First-principles data

| Compound | Space group | System | Method | Remark | Result | measured |
|---|---|---|---|---|---|---|
| trigonal InGa3P4 | No. 156 | -1% equibiaxial strain in (10-10) | rev-vdW-DF2 | - | volume per atom 22 Å^3/atom | - |
| tetragonal Cu3PTe4 | No. 121 | - | HSE06 | - | electronic DOS in a window of about ±0.2 eV centered on the Fermi energy 0.033 states/eV per atom | - |
| orthorhombic TiVCu | No. 65 | - | r2SCAN | - | E_f 0.0 eV per atom | - |
| triclinic C10H4N2S2 | No. 2 | ε_biax = +1% in the (010) plane, all other strains zero | rVV10 | - | directional harmonic mean hole mass ⟨1/mh*⟩⁻¹ 1.867 m_0; energy relative to the unstrained structure 0.241 meV per atom; direction-averaged in-plane stress σip (positive for tension) 0.302 GPa | - |
| monoclinic Co2Ru4Ni6Cu3 | No. 12 | uniaxial strain ∥ [010]: -2.25% | HSE12 | - | electronic DOS in a window of about ±0.4 eV centered on the Fermi energy 0.347 states/eV per atom; spin polarization around the Fermi energy 1.95 %; largest local magnetic moment (spin contribution) 2.411 μ_B | - |
| rhombohedral PbHfS3 | No. 161 | - | PET-OMat-S (machine-learned potential) | - | volume per atom 24 Å^3/atom | PbHfS3 (Pnma): volume 23.40 Å³/atom (diffraction) |
| MgSn2Bi2 | R-3m | - | AM05 | without LO-TO splitting | ω_max(Γ) 163 1/cm | - |
| trigonal Mo2Si | No. 162 | - | PBEsol+DMFT | - | largest local d moment surviving at long times in the paramagnet 0.066 μ_B; instantaneous d-shell moment (maximum over sites) 1.763 μ_B; mass enhancement factor 1.109 | - |
| monoclinic Fe2PdCo6 | No. 12 | - | PBEsol | - | E_f 0.1 eV per atom | - |
| rhombohedral Ti2GaN | No. 166 | - | LDA | - | electronic DOS in a window of about ±0.2 eV centered on the Fermi energy 0.413 states/eV per atom; ⟨vF⟩ 3.191 10⁵ m/s | - |
| tetragonal TiAlCo2 | No. 123 | - | mBEEF | - | volume per atom 12 Å^3/atom | - |
| trigonal Co3RhNi2 | No. 156 | - | PBEsol | - | net spin moment 1.1 μB per atom | - |